Relaxed structures from a DFT study of interstitial Fe in InSe (R3m)

They can include metastable forms and reference structures, such as a clean host or a free molecule. Learned potentials proposed many of the starting structures, and made any amorphous part.

A periodic cell (FeIn64Se64, charge +2, atomic moments summing to 3.7 μB), relaxed in r2SCAN+rVV10:
129
Lattice="-16.0767 0 0 -8.0384 -13.9229 0 -8.0384 -4.641 16.8348" pbc="T T T"
In -24.015 -13.856 0.013
In -16.198 -13.847 0.019
In -20.102 -7.067 0.004
In -12.054 -13.814 0.169
In -17.998 -3.531 0.156
In -6.119 -3.534 0.161
In -20.097 -13.912 2.75
In -24.124 -13.923 2.811
In -16.073 -13.919 2.815
In -22.099 -10.441 2.751
In -18.092 -10.439 2.752
In -14.066 -10.431 2.779
In -10.05 -10.431 2.776
In -16.067 -6.957 2.782
In -12.058 -6.957 2.771
In -8.046 -6.957 2.778
In -20.095 -6.945 2.805
In -14.063 -3.484 2.78
In -10.049 -3.483 2.778
In -12.055 -13.899 2.94
In -18.062 -3.495 2.929
In -6.046 -3.494 2.933
Se -20.096 -11.6 4.026
Se -16.085 -11.588 4.038
Se -8.032 -11.592 4.033
Se -18.086 -8.126 4.033
Se -10.05 -8.119 4.046
Se -6.03 -8.126 4.03
Se -12.056 -4.639 4.047
Se -14.06 -1.155 4.033
Se -10.06 -1.155 4.034
Se -12.058 -11.55 4.099
Se -14.064 -8.119 4.05
Se -16.031 -4.665 4.107
Se -8.081 -4.663 4.103
Se -4.016 -4.664 4.131
Se -6.053 -1.145 4.125
Se -1.986 -1.15 4.129
Se -24.106 -13.921 7.143
Se -20.09 -13.917 7.14
Se -16.077 -13.921 7.145
Se -14.091 -10.458 7.098
Se -10.015 -10.46 7.099
Se -22.094 -10.445 7.138
Se -18.085 -10.444 7.14
Se -20.092 -6.967 7.143
Se -16.101 -6.979 7.097
Se -12.055 -6.962 7.128
Se -8.008 -6.978 7.103
Se -10.045 -3.451 7.105
Se -14.063 -3.449 7.101
Se -12.055 -13.921 7.151
Se -18.081 -3.482 7.15
Se -6.026 -3.481 7.152
In -12.053 -9.32 8.309
In -14.097 -5.783 8.313
In -10.012 -5.784 8.318
In -28.129 -16.242 8.42
In -24.106 -16.238 8.41
In -16.077 -16.238 8.412
In -26.114 -12.761 8.409
In -22.096 -12.759 8.415
In -18.084 -12.759 8.418
In -14.069 -12.759 8.411
In -24.105 -9.285 8.396
In -20.089 -9.285 8.417
In -16.074 -9.282 8.398
In -22.099 -5.807 8.411
In -18.083 -5.808 8.409
In -12.053 -2.315 8.4
In -12.049 -9.47 11.082
In -14.217 -5.712 11.089
In -9.883 -5.714 11.094
In -28.127 -16.239 11.206
In -24.114 -16.228 11.202
In -20.09 -16.243 11.189
In -16.065 -16.228 11.204
In -26.108 -12.774 11.201
In -22.093 -12.758 11.203
In -18.084 -12.757 11.207
In -14.07 -12.776 11.203
In -24.106 -9.28 11.186
In -20.088 -9.282 11.206
In -16.07 -9.28 11.188
In -22.082 -5.799 11.202
In -18.097 -5.797 11.201
Se -12.053 -6.971 12.119
Se -24.104 -13.92 12.482
Se -20.089 -13.933 12.477
Se -16.076 -13.92 12.487
Se -12.05 -13.917 12.475
Se -22.107 -10.436 12.476
Se -18.071 -10.435 12.479
Se -14.057 -10.441 12.472
Se -10.043 -10.44 12.472
Se -20.089 -6.964 12.486
Se -16.07 -6.957 12.473
Se -8.032 -6.961 12.475
Se -18.077 -3.479 12.474
Se -14.061 -3.487 12.475
Se -10.043 -3.487 12.476
Se -6.025 -3.48 12.473
Fe -12.085 -6.938 14.52
Se -28.139 -16.243 15.513
Se -24.107 -16.237 15.521
Se -16.094 -16.24 15.52
Se -22.108 -12.763 15.537
Se -18.092 -12.761 15.534
Se -26.122 -12.745 15.524
Se -14.079 -12.748 15.522
Se -20.097 -9.283 15.537
Se -22.121 -5.816 15.524
Se -18.082 -5.814 15.524
Se -20.1 -16.264 15.56
Se -24.13 -9.277 15.559
Se -16.064 -9.274 15.558
Se -12.058 -9.183 15.652
Se -14.008 -5.837 15.678
Se -10.123 -5.844 15.662
In -26.134 -15.079 16.793
In -22.106 -15.068 16.824
In -18.09 -15.066 16.821
In -14.066 -15.082 16.792
In -24.103 -11.607 16.827
In -20.099 -11.601 16.817
In -16.094 -11.606 16.823
In -22.097 -8.132 16.825
In -18.097 -8.131 16.824
In -20.102 -4.637 16.791

A periodic cell (FeIn24Se24, charge +2, atomic moments summing to 3.7 μB), relaxed in r2SCAN+rVV10 with forces of up to 0.23 eV/Å left:
49
Lattice="-8.0384 2.3205 -8.4174 -2.0096 -8.1217 -8.4174 -10.048 1.1602 8.4174" pbc="T T T"
In -10.049 -5.757 -14.227
Se -9.993 -3.526 -12.822
Se -8.034 -2.365 -9.778
Se -12.059 -2.311 -9.776
Se -5.985 -5.777 -9.716
Se -10.032 -5.885 -9.626
In -12.119 -4.609 -8.463
In -10.03 -1.166 -8.527
In -16.132 -4.673 -8.431
In -7.96 -4.623 -8.424
In -10.026 -1.214 -5.752
In -5.995 -1.239 -5.769
In -12.045 -4.644 -5.662
In -14.041 -1.143 -5.689
In -8.017 -4.698 -5.621
In -3.972 -4.658 -5.643
In -16.023 -4.617 -5.618
Se -14.043 -5.818 -4.375
Se -5.979 -5.816 -4.354
Se -16.045 -2.302 -4.389
Se -12.027 -2.309 -4.43
Se -8.007 -2.308 -4.409
Se -4.005 -2.317 -4.409
Se -9.922 1.095 -4.414
Se -6.134 1.082 -4.428
Se -10.044 -5.726 -4.287
Se -13.971 1.107 -4.29
Fe -7.95 0.238 -2.764
Se -12.031 -4.586 -1.355
Se -2.043 -1.164 -1.374
Se -16.074 2.302 -1.36
Se -8.033 -4.682 -1.318
Se -13.997 -1.179 -1.339
Se -9.882 -1.05 -1.269
Se -12.088 2.341 -1.31
Se -6.13 -1.054 -1.246
In -10.007 -3.486 -0.063
In -6.04 -3.503 -0.073
In -16.053 -0.034 -0.135
In -14.012 -3.464 -0.011
In -12.044 0.037 -0.046
In -3.969 0.038 -0.045
In -8.019 0.014 0.338
In -10.021 -3.469 2.742
In -12.023 -0.013 2.754
In -4.029 0.011 2.782
In -8.014 -0.001 3.096
Se -10.087 -1.208 4.119
In -10.061 1.178 8.248

A periodic cell (FeIn24Se24, atomic moments summing to 2.1 μB), relaxed in r2SCAN+rVV10 with forces of up to 0.14 eV/Å left:
49
Lattice="-8.0384 2.3205 -8.4174 -2.0096 -8.1217 -8.4174 -10.048 1.1602 8.4174" pbc="T T T"
In -10.037 -5.814 -14.059
Se -10.049 -3.487 -12.805
Se -10.043 -5.817 -9.762
Se -12.096 -2.334 -9.751
Se -6.048 -5.79 -9.684
Se -8.078 -2.315 -9.684
In -12.061 -4.668 -8.503
In -16.124 -4.649 -8.507
In -8.08 -4.643 -8.432
In -4.051 -4.638 -8.392
In -10.116 -1.18 -8.444
In -6.071 -1.145 -8.417
In -8.06 2.292 -8.425
In -16.036 -4.603 -5.722
In -12.104 -4.648 -5.718
In -14.09 -1.215 -5.724
In -10.081 -1.16 -5.653
In -8.083 -4.645 -5.646
In -4.044 -4.645 -5.618
In -6.028 -1.134 -5.634
Se -10.102 -5.808 -4.399
Se -6.065 -5.817 -4.384
Fe -14.027 -3.486 -4.386
Se -8.046 -2.311 -4.394
Se -4.021 -2.316 -4.374
Se -14.071 1.106 -4.412
Se -10.046 1.166 -4.376
Se -5.981 1.197 -4.396
Se -14.101 -5.907 -4.17
Se -16.155 -2.271 -4.199
Se -11.973 -2.287 -4.145
Se -8.068 -4.647 -1.363
Se -12.095 -4.651 -1.254
Se -14.104 -1.159 -1.255
Se -10.057 -1.151 -1.276
Se -2.033 -1.181 -1.284
Se -6.044 -1.133 -1.334
Se -16.128 2.301 -1.335
Se -12.087 2.321 -1.345
In -10.049 -3.495 -0.06
In -6.07 -3.465 -0.091
In -12.08 0.028 -0.046
In -8.037 0.013 -0.022
In -4.04 -0.006 -0.024
In -10.061 -3.502 2.725
In -12.075 0.009 2.741
In -8.039 -0.013 2.762
In -4.032 -0.019 2.763
Se -10.066 -1.181 3.997

A periodic cell (FeIn64Se64, charge +1, atomic moments summing to 2.9 μB), relaxed in r2SCAN+rVV10 with forces of up to 0.14 eV/Å left:
129
Lattice="-16.0767 0 0 -8.0384 -13.9229 0 -8.0384 -4.641 16.8348" pbc="T T T"
In -14.169 -3.432 0.049
In -9.937 -3.431 0.048
In -12.054 -7.138 0.071
In -24.109 -13.933 2.764
In -20.088 -13.933 2.777
In -16.07 -13.931 2.768
In -12.05 -13.927 2.771
In -14.062 -10.451 2.77
In -10.042 -10.453 2.768
In -22.103 -10.448 2.761
In -18.079 -10.448 2.763
In -20.091 -6.962 2.761
In -16.069 -6.966 2.78
In -12.051 -7.007 2.847
In -8.038 -6.967 2.776
In -18.085 -3.484 2.77
In -14.082 -3.475 2.828
In -10.023 -3.473 2.827
In -6.023 -3.483 2.768
Se -20.092 -11.606 4.032
Se -16.072 -11.613 4.032
Se -12.052 -11.607 4.04
Se -8.033 -11.615 4.03
Se -18.087 -8.128 4.034
Se -6.02 -8.129 4.032
Se -12.052 -4.652 4.037
Se -4.016 -4.645 4.036
Se -6.024 -1.166 4.038
Se -2.001 -1.167 4.039
Se -10.019 -8.151 4.072
Se -14.084 -8.148 4.073
Se -16.091 -4.653 4.063
Se -8.016 -4.654 4.06
Se -14.063 -1.149 4.063
Se -10.039 -1.148 4.067
Se -22.176 -10.483 7.032
Se -18.015 -10.482 7.033
Se -24.115 -13.924 7.134
Se -20.095 -13.92 7.134
Se -16.074 -13.922 7.132
Se -12.058 -13.923 7.116
Se -14.06 -10.444 7.127
Se -10.056 -10.447 7.123
Se -16.066 -6.956 7.109
Se -12.053 -6.961 7.121
Se -8.048 -6.956 7.104
Se -20.099 -6.891 7.066
Se -18.084 -3.47 7.118
Se -14.063 -3.477 7.126
Se -10.044 -3.477 7.128
Se -6.03 -3.464 7.117
In -20.096 -9.3 8.06
In -22.107 -12.762 8.392
In -18.081 -12.761 8.39
In -14.058 -12.764 8.397
In -10.054 -12.765 8.396
In -16.067 -9.272 8.374
In -12.055 -9.276 8.397
In -8.048 -9.271 8.37
In -18.066 -5.789 8.374
In -14.057 -5.797 8.392
In -10.048 -5.797 8.396
In -6.053 -5.783 8.374
In -16.073 -2.322 8.398
In -12.053 -2.323 8.399
In -8.036 -2.317 8.402
In -4.017 -2.313 8.393
In -20.092 -9.358 10.822
In -28.13 -16.232 11.179
In -24.105 -16.232 11.186
In -20.089 -16.244 11.188
In -16.077 -16.227 11.19
In -26.125 -12.755 11.181
In -22.083 -12.762 11.192
In -18.101 -12.763 11.187
In -14.059 -12.752 11.182
In -12.054 -9.269 11.183
In -24.125 -9.239 11.164
In -16.059 -9.239 11.168
In -22.17 -5.775 11.161
In -18.016 -5.783 11.165
In -14.045 -5.783 11.181
In -10.055 -5.785 11.186
Se -14.075 -10.428 12.447
Se -10.034 -10.43 12.444
Se -20.1 -6.944 12.366
Se -24.104 -13.904 12.452
Se -20.091 -13.92 12.471
Se -16.082 -13.897 12.454
Se -12.054 -13.916 12.46
Se -22.12 -10.409 12.478
Se -18.07 -10.414 12.475
Se -12.052 -6.953 12.461
Se -8.051 -6.951 12.473
Se -16.051 -6.949 12.471
Se -18.083 -3.478 12.45
Se -14.061 -3.471 12.461
Se -10.043 -3.472 12.464
Se -6.024 -3.475 12.453
Fe -20.109 -9.122 13.379
Se -28.13 -16.259 15.543
Se -24.116 -16.256 15.537
Se -20.093 -16.256 15.543
Se -16.069 -16.259 15.536
Se -26.117 -12.768 15.544
Se -22.107 -12.781 15.543
Se -18.08 -12.78 15.542
Se -14.07 -12.769 15.542
Se -24.115 -9.295 15.544
Se -16.072 -9.294 15.54
Se -12.055 -9.291 15.535
Se -22.095 -5.817 15.535
Se -18.088 -5.815 15.535
Se -14.062 -5.81 15.542
Se -10.044 -5.811 15.542
Se -20.093 -9.334 15.811
In -30.139 -15.091 16.811
In -26.121 -15.091 16.812
In -22.109 -15.109 16.815
In -18.074 -15.11 16.813
In -24.113 -11.615 16.825
In -16.072 -11.612 16.822
In -12.055 -11.609 16.811
In -14.053 -8.128 16.812
In -10.057 -8.128 16.815
In -12.052 -4.651 16.817
In -20.091 -4.649 16.822
In -16.069 -4.646 16.812
In -8.035 -4.649 16.81

A periodic cell (FeIn24Se24, charge +1, atomic moments summing to 2.9 μB), relaxed in r2SCAN+rVV10 with forces of up to 0.18 eV/Å left:
49
Lattice="-8.0384 2.3205 -8.4174 -2.0096 -8.1217 -8.4174 -10.048 1.1602 8.4174" pbc="T T T"
In -10.064 -5.814 -14.042
Se -10.077 -3.505 -12.773
Fe -7.981 -0.25 -10.129
Se -8.097 -2.625 -9.942
Se -10.044 -5.853 -9.684
Se -6.036 -5.867 -9.683
Se -12.056 -2.33 -9.728
In -12.057 -4.657 -8.452
In -10.02 -1.224 -8.467
In -16.018 -4.645 -8.372
In -4.061 -4.617 -8.433
In -14.063 -1.19 -8.431
In -6.077 -1.185 -8.44
In -8.037 -4.77 -8.346
In -12.057 -4.658 -5.666
In -10.035 -1.206 -5.667
In -16.07 -4.686 -5.591
In -8.039 -4.69 -5.574
In -4.034 -4.662 -5.649
In -18.089 -1.247 -5.623
In -14.06 -1.181 -5.647
In -6.045 -1.186 -5.638
In -12.054 2.283 -5.587
Se -16.049 -2.358 -4.359
Se -8.035 -2.351 -4.364
Se -12.042 -2.341 -4.39
Se -4.045 -2.348 -4.354
Se -10.034 1.103 -4.376
Se -6.045 1.131 -4.37
Se -14.036 -5.821 -4.347
Se -10.075 -5.822 -4.343
Se -6.008 -5.837 -4.336
Se -14.058 1.12 -4.326
Se -8.052 -4.668 -1.265
Se -12.082 -4.565 -1.304
Se -10.057 -1.182 -1.266
Se -6.037 -1.19 -1.278
Se -14.101 -1.131 -1.284
Se -1.977 -1.089 -1.347
Se -12.071 2.292 -1.286
Se -16.106 2.466 -1.34
In -12.075 -6.818 0.022
In -10.052 -3.487 0.005
In -12.064 -0.021 0.006
In -8.055 -0.042 0.014
In -4.073 -0.04 0.044
In -12.104 -0.007 2.8
In -7.995 -0.012 2.809
Se -10.053 -1.207 4.059

A periodic cell (FeIn24Se24, charge +2, net moment 4 μB), relaxed in HSE06 with forces of up to 0.19 eV/Å left:
49
Lattice="-8.0384 2.3205 -8.4174 -2.0096 -8.1217 -8.4174 -10.048 1.1602 8.4174" pbc="T T T"
In -10.027 -5.801 -14.078
Se -10.047 -3.469 -12.846
Se -6.043 -5.858 -9.769
Se -10.072 -5.812 -9.76
Se -8.088 -2.32 -9.765
Se -12.162 -2.247 -9.605
In -16.053 -4.676 -8.47
In -12.086 -4.691 -8.47
In -8.043 -4.657 -8.541
In -10.008 -1.13 -8.434
In -14.057 -1.154 -8.059
In -8.059 -4.683 -5.774
In -3.982 -4.697 -5.784
In -6.034 -1.1 -5.804
In -16.069 -4.631 -5.672
In -12.048 -4.633 -5.675
In -10.085 -1.144 -5.619
In -12.059 2.278 -5.62
In -14.066 -1.158 -5.31
Se -7.937 -2.378 -4.461
Se -4.125 -2.389 -4.459
Se -14.057 -5.793 -4.406
Se -10.028 -5.795 -4.439
Se -6.017 -5.726 -4.435
Se -6.006 1.136 -4.424
Se -10.024 1.165 -4.373
Se -16.145 -2.367 -4.314
Se -11.984 -2.376 -4.295
Se -14.076 1.247 -4.291
Fe -5.985 -3.395 -2.789
Se -14.081 -1.179 -1.354
Se -12.014 -4.661 -1.33
Se -10.092 -1.151 -1.31
Se -1.987 -1.156 -1.279
Se -12.066 2.275 -1.309
Se -16.067 2.364 -1.343
Se -7.886 -4.557 -1.228
Se -6.021 -1.276 -1.183
In -16.099 0.012 -0.158
In -14.07 -3.516 -0.141
In -10.059 -3.449 -0.051
In -8.107 0.007 -0.053
In -12.024 -6.951 -0.024
In -12.121 -0.039 -0.028
In -3.963 0.009 -0.011
In -10.031 -3.487 2.744
In -8.028 0.001 2.744
In -12.016 0.021 2.776
Se -10.032 -1.168 4.01

A periodic cell (FeIn24Se24, charge +1, net moment 3 μB), relaxed in HSE06:
49
Lattice="-8.0384 2.3205 -8.4174 -2.0096 -8.1217 -8.4174 -10.048 1.1602 8.4174" pbc="T T T"
In -10.031 -5.803 -14.084
Se -10.045 -3.471 -12.851
Se -6.038 -5.845 -9.763
Se -8.085 -2.321 -9.754
Se -10.067 -5.812 -9.744
Se -12.163 -2.262 -9.644
In -12.079 -4.665 -8.47
In -8.04 -4.654 -8.526
In -16.064 -4.645 -8.479
In -10.047 -1.154 -8.443
In -14.055 -1.169 -8.111
In -8.038 -4.677 -5.753
In -3.988 -4.671 -5.765
In -6.023 -1.122 -5.78
In -16.07 -4.632 -5.683
In -12.043 -4.641 -5.676
In -10.055 -1.166 -5.631
In -14.053 -1.161 -5.361
Se -14.058 -5.789 -4.411
Se -10.021 -5.8 -4.435
Se -6.002 -5.731 -4.424
Se -7.936 -2.378 -4.448
Se -4.107 -2.378 -4.444
Se -6.009 1.139 -4.43
Se -10.024 1.155 -4.392
Se -16.132 -2.36 -4.332
Se -11.984 -2.373 -4.308
Se -14.064 1.233 -4.312
Fe -6.021 -3.379 -2.754
Se -12.025 -4.659 -1.327
Se -14.073 -1.169 -1.342
Se -10.084 -1.153 -1.295
Se -1.999 -1.16 -1.272
Se -12.067 2.284 -1.294
Se -16.071 2.356 -1.338
Se -7.911 -4.561 -1.234
Se -6.027 -1.276 -1.194
In -14.069 -3.508 -0.123
In -10.047 -3.467 -0.055
In -16.098 0.011 -0.136
In -12.036 -6.956 -0.031
In -12.105 -0.029 -0.011
In -8.08 -0.003 -0.049
In -3.999 0.002 -0.017
In -10.033 -3.481 2.737
In -8.029 -0.004 2.744
In -12.055 0.004 2.79
In -4.012 -0.008 2.788
Se -10.037 -1.165 4.008

A periodic cell (FeIn24Se24, net moment 2 μB), relaxed in HSE06:
49
Lattice="-8.0384 2.3205 -8.4174 -2.0096 -8.1217 -8.4174 -10.048 1.1602 8.4174" pbc="T T T"
In -10.062 -5.823 -14.063
Se -10.061 -3.485 -12.85
Se -10.043 -5.79 -9.719
Se -6.043 -5.813 -9.693
Se -12.063 -2.337 -9.665
Se -8.026 -2.314 -9.666
In -16.088 -4.639 -8.452
In -12.049 -4.666 -8.437
In -8.044 -4.641 -8.435
In -10.046 -1.157 -8.438
In -8.051 2.296 -8.416
In -12.039 -4.655 -5.661
In -16.08 -4.639 -5.677
In -8.033 -4.637 -5.656
In -14.076 -1.164 -5.665
In -10.033 -1.146 -5.665
In -4.046 -4.533 -5.553
In -5.879 -1.246 -5.59
Se -14.063 -5.788 -4.413
Se -10.035 -5.788 -4.38
Se -6.023 -5.813 -4.405
Se -16.092 -2.319 -4.42
Se -12.041 -2.326 -4.432
Se -8.01 -2.305 -4.439
Se -6.018 1.135 -4.439
Se -14.071 1.173 -4.438
Se -10.054 1.152 -4.383
Se -3.992 -2.328 -4.047
Se -14.06 -1.184 -1.633
Se -8.059 -4.635 -1.29
Se -6.05 -1.155 -1.258
Se -2.007 -1.164 -1.279
Se -10.063 -1.142 -1.256
Se -12.061 2.331 -1.287
Se -12.078 -4.661 -1.246
Se -16.088 2.291 -1.241
In -14.096 -3.388 -0.128
In -15.941 -0.093 -0.101
In -12.172 -0.025 -0.14
In -10.065 -3.475 -0.028
In -6.051 -3.489 -0.026
In -8.053 0.031 -0.024
In -4.018 -0.012 -0.028
Fe -14.009 -1.193 1.365
In -10.065 -3.473 2.745
In -8.042 0.039 2.748
In -4.004 -0.006 2.748
In -12.156 -0.028 2.867
Se -10.045 -1.144 3.98

A periodic cell (FeIn24Se24, charge -1, net moment 1 μB), relaxed in HSE06 with forces of up to 0.13 eV/Å left:
49
Lattice="-8.0384 2.3205 -8.4174 -2.0096 -8.1217 -8.4174 -10.048 1.1602 8.4174" pbc="T T T"
Se -10.047 -3.605 -12.849
Se -12.15 -2.462 -9.803
Se -6.036 -5.851 -9.686
Se -10.015 -5.839 -9.66
Se -8.056 -2.404 -9.689
In -10.169 -1.237 -8.591
In -14.062 -1.228 -8.455
In -16.105 -4.663 -8.392
In -12.076 -4.722 -8.45
In -8.022 -4.692 -8.394
In -6.098 -1.172 -8.42
Fe -9.974 1.063 -7.331
In -12.027 -4.659 -5.673
In -3.995 -4.735 -5.677
In -14.025 -1.213 -5.673
In -16.113 -4.671 -5.622
In -8.024 -4.692 -5.631
In -18.086 -1.275 -5.639
In -6.047 -1.207 -5.641
In -10.003 -0.848 -5.504
In -8.33 2.044 -5.492
In -11.722 2.073 -5.541
Se -6.005 -5.917 -4.473
Se -11.989 -2.337 -4.45
Se -13.998 1.116 -4.468
Se -10.046 -5.866 -4.407
Se -14.05 -5.831 -4.428
Se -16.038 -2.353 -4.376
Se -8.065 -2.356 -4.418
Se -4.021 -2.399 -4.423
Se -6.059 1.113 -4.401
Se -10.079 1.129 -3.631
Se -1.965 -1.265 -1.599
Se -12.046 -4.563 -1.38
Se -8.058 -4.688 -1.276
Se -14.118 -1.173 -1.263
Se -6.044 -1.219 -1.283
Se -16.089 2.313 -1.252
Se -10.057 -1.216 -1.222
Se -12.116 2.264 -1.23
In -12.143 -6.887 -0.176
In -3.925 -0.119 -0.139
In -14.071 -3.515 -0.038
In -10.048 -3.535 0.006
In -12.095 -0.062 0
In -8.031 -0.045 -0.014
In -12.054 -0.056 2.775
In -7.996 -0.065 2.755
Se -10.023 -1.239 3.985

A periodic cell (FeIn24Se24, charge +4), relaxed in HSE06:
49
Lattice="-8.0384 2.3205 -8.4174 -2.0096 -8.1217 -8.4174 -10.048 1.1602 8.4174" pbc="T T T"
In -10.074 -5.836 -13.974
Se -10.042 -3.518 -12.728
Se -10.036 -5.796 -9.695
Se -6.028 -5.801 -9.667
Se -12.062 -2.334 -9.657
Se -8.039 -2.306 -9.678
In -16.066 -4.663 -8.453
In -12.065 -4.679 -8.46
In -19.992 -4.582 -8.353
In -8.037 -4.628 -8.438
In -14.073 -1.171 -8.42
In -10.055 -1.313 -8.336
In -18.133 -1.275 -5.659
In -16.165 -4.687 -5.632
In -11.973 -4.708 -5.646
In -3.946 -4.695 -5.63
In -7.983 -4.617 -5.634
In -14.07 -1.187 -5.626
In -6.044 -1.093 -5.624
In -10.05 -1.21 -5.537
In -12.092 2.331 -5.529
Se -14.054 -6.006 -4.46
Se -3.834 -2.235 -4.459
Se -9.982 -5.795 -4.351
Se -5.982 -5.757 -4.35
Se -16.086 -2.359 -4.387
Se -12.09 -2.409 -4.372
Se -14.129 1.129 -4.362
Se -7.977 -2.327 -4.344
Se -10.081 1.129 -4.347
Se -6.047 1.149 -4.292
Se -14.183 -1.227 -1.402
Se -9.97 -1.216 -1.396
Se -12.062 2.417 -1.406
Se -12.063 -4.652 -1.27
Se -6.029 -1.174 -1.252
Se -16.085 2.318 -1.267
Se -8.034 -4.657 -1.245
Se -2.051 -1.161 -0.991
In -12.083 -0.008 -0.521
In -10.049 -3.48 -0.054
In -8.057 0.003 -0.063
In -14.061 -3.476 -0.028
In -16.07 0 -0.025
In -4.173 0.08 0.091
In -12.098 -0.003 2.235
In -7.986 0.079 2.744
Se -10.181 -1.093 3.832
Fe -11.966 -0.032 5.019

A periodic cell (FeIn24Se24, charge +4, net moment 4 μB), relaxed in HSE06 with forces of up to 0.10 eV/Å left:
49
Lattice="-8.0384 2.3205 -8.4174 -2.0096 -8.1217 -8.4174 -10.048 1.1602 8.4174" pbc="T T T"
In -10.037 -5.807 -13.929
Se -10.045 -3.478 -12.714
Se -10.027 -5.79 -9.708
Se -6.031 -5.818 -9.68
Se -12.044 -2.323 -9.673
Se -8.058 -2.32 -9.681
In -16.064 -4.661 -8.466
In -12.057 -4.669 -8.474
In -8.03 -4.641 -8.441
In -19.92 -4.545 -8.303
In -10.053 -1.345 -8.297
In -16.148 -4.678 -5.65
In -11.98 -4.66 -5.665
In -3.979 -4.728 -5.652
In -18.131 -1.259 -5.666
In -6.07 -1.106 -5.654
In -8.01 -4.635 -5.625
In -14.078 -1.182 -5.626
In -10.05 -1.227 -5.512
In -12.1 2.332 -5.517
Se -14.052 -5.952 -4.551
Se -3.906 -2.279 -4.567
Se -10.017 -5.809 -4.366
Se -16.095 -2.362 -4.406
Se -12.11 -2.387 -4.352
Se -14.136 1.127 -4.361
Se -10.068 1.13 -4.36
Se -6.007 -5.762 -4.344
Se -7.973 -2.344 -4.339
Se -6.014 1.13 -4.3
Fe -1.968 -1.194 -3.253
Se -14.181 -1.227 -1.396
Se -9.96 -1.223 -1.414
Se -12.057 2.418 -1.413
Se -12.059 -4.663 -1.293
Se -6.022 -1.165 -1.251
Se -16.081 2.325 -1.284
Se -8.027 -4.644 -1.247
Se -2.001 -1.15 -0.823
In -12.069 -0.011 -0.52
In -10.06 -3.481 -0.06
In -8.062 0.01 -0.074
In -14.057 -3.494 -0.043
In -6.019 -3.489 -0.018
In -16.087 0.005 -0.049
In -4.185 0.088 0.116
In -12.07 -0.007 2.229
In -7.996 0.059 2.734
Se -10.148 -1.122 3.834

A periodic cell (FeIn24Se24, charge -2, net moment 2 μB), relaxed in HSE06 with forces of up to 0.13 eV/Å left:
49
Lattice="-8.0384 2.3205 -8.4174 -2.0096 -8.1217 -8.4174 -10.048 1.1602 8.4174" pbc="T T T"
Se -10.06 -3.532 -12.821
Se -12.206 -2.447 -9.903
Se -7.873 -2.437 -9.928
Se -5.977 -5.874 -9.766
Se -10.005 -5.807 -9.643
In -12.12 -4.656 -8.528
In -4.016 -4.702 -8.456
In -7.954 -4.617 -8.495
In -14.009 -1.233 -8.484
In -6.096 -1.207 -8.49
In -16.115 -4.674 -8.379
In -10.039 -1.893 -8.253
Fe -10.03 1.109 -7.307
In -12.027 -4.576 -5.75
In -4.031 -4.712 -5.668
In -8.015 -4.577 -5.738
In -14.009 -1.192 -5.699
In -6.094 -1.172 -5.697
In -16.112 -4.677 -5.614
In -18.096 -1.242 -5.628
In -10.055 -0.804 -5.455
In -11.732 2.114 -5.51
In -8.387 2.106 -5.461
Se -6.063 -5.866 -4.494
Se -10.03 -5.79 -4.513
Se -4.049 -2.348 -4.462
Se -14.022 1.134 -4.476
Se -14.026 -5.813 -4.432
Se -16.03 -2.336 -4.415
Se -12.025 -2.322 -4.396
Se -8.061 -2.316 -4.398
Se -6.087 1.129 -4.423
Se -10.092 1.28 -3.558
Se -12.045 -4.639 -1.343
Se -2.012 -1.68 -1.258
Se -14.058 -1.196 -1.256
Se -6.019 -1.191 -1.256
Se -16.1 2.323 -1.251
Se -8.064 -4.684 -1.243
Se -10.046 -1.228 -1.22
Se -12.166 2.246 -1.246
In -3.914 -0.07 -0.115
In -0.111 -0.014 -0.116
In -10.061 -3.551 0.017
In -12.07 -0.056 0.007
In -8.026 -0.023 -0.029
In -8.001 -0.027 2.733
In -12.053 -0.026 2.775
Se -10.018 -1.198 3.985

A periodic cell (FeIn24Se24, charge -4, net moment 4 μB), relaxed in HSE06 with forces of up to 0.10 eV/Å left:
49
Lattice="-8.0384 2.3205 -8.4174 -2.0096 -8.1217 -8.4174 -10.048 1.1602 8.4174" pbc="T T T"
In -10.128 -5.896 -14.17
Se -10.113 -3.546 -12.992
Se -5.987 -5.53 -9.882
Se -11.891 -2.514 -9.896
Se -8.011 -2.266 -9.692
Se -10.03 -5.839 -9.637
In -12.089 -4.659 -8.467
In -8.002 -4.598 -8.487
In -10.102 -1.088 -8.454
In -15.946 -4.604 -8.431
In -12.988 -0.51 -7.906
In -12.301 1.898 -5.767
In -8.02 -4.734 -5.702
In -12.135 -4.566 -5.699
In -9.969 -1.257 -5.671
In -5.854 -1.279 -5.655
In -4.229 -4.806 -5.649
In -16.133 -4.59 -5.64
In -14.431 -1.239 -5.631
Se -6.162 -6.104 -4.471
Se -10.126 -5.832 -4.54
Se -12.097 -2.255 -4.468
Se -10.078 1.088 -4.453
Se -6.068 1.089 -4.481
Se -7.979 -2.471 -4.381
Se -14.09 -5.582 -4.319
Se -16.464 -2.327 -4.323
Se -14.401 1.063 -4.244
Se -4.432 -2.746 -4.021
Fe -5.903 -3.416 -2.068
Se -9.795 -1.238 -1.597
Se -1.893 -1.176 -1.467
Se -12.036 2.326 -1.356
Se -7.923 -4.664 -1.312
Se -5.838 -0.897 -1.311
Se -12.031 -4.61 -1.239
Se -13.854 -1.092 -1.189
Se -15.98 2.307 -1.207
In -9.885 -3.424 -0.169
In -14.057 -3.415 -0.014
In -15.964 -0.057 -0.014
In -7.984 -0.102 -0.049
In -11.601 0.017 0.047
In -3.66 0.315 -0.041
In -10.201 -3.365 2.608
In -8.262 -0.1 2.735
In -12.658 0.213 2.713
Se -10.406 -1.087 3.878
In -10.039 1.135 8.325
